Calculations on P3Pb4Sb (space group P-3) with HSE yield a calculated E_g (direct) of 0.93 eV. Calculations on CaPb2SnTe4 (space group R-3m) with HSE yield a calculated E_g (direct) of 1.14 eV, a theoretical density of 6.69 g/cm³ and an energy relative to competing phases of 18 meV atom⁻¹. With HSE, we obtain for InO6Sb3 (space group I-42m) a calculated E_g (direct) of 3.31 eV. Calculations on Ba2OS (space group R-3m) with r2SCAN+rVV10 yield a calculated E_g (direct) of 2.43 eV. With r2SCAN0, we obtain for wurtzite magnesium monoxide a calculated E_g (direct) of 6.41 eV, a theoretical density of 2.89 g/cm³ and an energy relative to competing phases of 128 meV atom⁻¹. Experimentally, MgO (Fm-3m) has a band gap of 7.8 eV. Experimentally, MgO (periclase, Fm-3m) has a density of 3583 kg/m³. With HSE, we obtain for N3WY (space group C2/c) a calculated E_g (direct) of 3.54 eV. Calculations on CaMg2Bi2 (space group P-3m1) with r2SCAN+rVV10 yield a calculated E_g (direct) of 1.15 eV. Calculations on AuTeTl (space group Pbca) with r²SCAN yield a calculated E_g (direct) of 0.64 eV. With HSE, we obtain for C3N4Na4 (space group I-42d) a calculated E_g (direct) of 4.93 eV. Calculations on fergusonite lutetium orthoniobate (space group C2/c) with HSE yield a calculated E_g (direct) of 5.32 eV. With HSE, we obtain for MgSi4C4 (space group P63/mmc) a calculated E_g (direct) of 3.37 eV and a theoretical density of 3.16 g/cm³. With HSE, we obtain for CaO7Pt3 (space group R-3) a calculated E_g (direct) of 2.99 eV. With HSE, we obtain for alpha-Ga4GeO8 a calculated E_g (direct) of 4.27 eV and a calculated E_g (with SOC) of 4.25 eV. With r²SCAN, we obtain for LaO6SbSn (space group P312) a calculated E_g (direct) of 4.15 eV. With r2SCANh, we obtain for CuOTl (space group C2/c) a calculated E_g (direct) of 1.57 eV, a calculated E_g (with SOC) of 1.30 eV, a theoretical density of 8.05 g/cm³ and an energy relative to competing phases of 13 meV atom⁻¹. Calculations on SiTe4 (space group P-4) with HSE yield a calculated E_g (direct) of 0.40 eV. Calculations on LiRu6Sb3SnTi4 (space group R3m) with r2SCAN+rVV10 yield a calculated E_g (direct) of 0.92 eV. Calculations on Ba3HfNb4O15 (space group P4bm) with HSE yield a calculated E_g (direct) of 3.68 eV and a calculated E_g (with SOC) of 3.65 eV. With HSE, we obtain for Mo6S8Th (space group R-3) a calculated E_g (direct) of 1.59 eV and a calculated E_g (with SOC) of 1.39 eV. With HSE, we obtain for KNdTi2O6 (space group Fm-3m) (remark: 4f levels left out) a calculated E_g (direct) of 3.20 eV. Calculations on half-Heusler titanium cobalt antimonide with r²SCAN yield a calculated E_g (direct) of 1.93 eV. With GGA-PBEsol, we obtain for Tl2Sb2O(PO4)2 (space group P21/c) a calculated E_g (direct) of 3.15 eV. Calculations on Cs7LiPb8 (space group C2/c) with HSE yield a calculated E_g (direct) of 1.01 eV and a calculated E_g (with SOC) of 0.88 eV. Calculations on Ca2O4Pt (space group P-62m) with HSE yield a calculated E_g (direct) of 2.96 eV. With HSE, we obtain for SiC2 (silicon dicarbide) (space group R-3m) a calculated E_g (direct) of 2.07 eV. With HSE, we obtain for AuGdO3 (space group Pnma) a calculated E_g (direct) of 2.84 eV and a calculated E_g (with SOC) of 2.74 eV. With HSE, we obtain for In5Sb5Sn24 (space group F-43m) a calculated E_g (direct) of 0.43 eV. Calculations on O5Rb3Re (space group P3121) with r2SCAN0 yield a calculated E_g (direct) of 5.44 eV, a theoretical density of 5.04 g/cm³ and an energy relative to competing phases of -67 meV atom⁻¹. Calculations on BaGeO2 (space group Cmcm) with r²SCAN yield a calculated E_g (direct) of 0.80 eV and a calculated E_g (with SOC) of 0.78 eV. Calculations on F2HfMgO2 (space group Cmmm) with HSE yield a calculated E_g (direct) of 6.86 eV and a calculated E_g (with SOC) of 6.70 eV. Calculations on Hg3S4Se2Zn3 (space group P-4m2) with HSE yield a calculated E_g (direct) of 1.27 eV. Calculations on F7NSi (space group R3m) with HSE yield a calculated E_g (direct) of 8.79 eV.